Computed values

* WO$_3$ (P3): HSEsol mean atomic volume 13.6 A^3/atom [expt.: WO3 (P21/c): volume 13.22 Å³/atom (diffraction)]
* Cs4Te3SeS2 (P-1): r2SCAN+rVV10 mean atomic volume 38.7 A^3/atom
* Te2O5 (P21212): HSE06 hybrid DFT mean atomic volume 14.6 A^3/atom [expt.: Te2O5 (P21): volume 13.85 Å³/atom (diffraction)]
* tetragonal CrB: DFT (PBEsol) mean atomic volume 8.1 A^3/atom [expt.: CrB (Cmcm): volume 8.50 Å³/atom (diffraction)]
* CrTaN$_2$ (P6$_3$/mmc): DFT (PBEsol) mean atomic volume 9.6 A^3/atom
* SnTe$_3$O$_8$ (Ia$\bar{3}$): HSE06+D3 mean atomic volume 14.0 A^3/atom [expt.: volume 14.42 Å³/atom (diffraction)]
* Ni$_6$GeO$_8$ (Cmmm): r2SCAN+U+rVV10 mean atomic volume 9.5 A^3/atom
* Mg$_5$GeS$_6$ (P$\bar{3}$m1): HSE06+D3 mean atomic volume 17.2 A^3/atom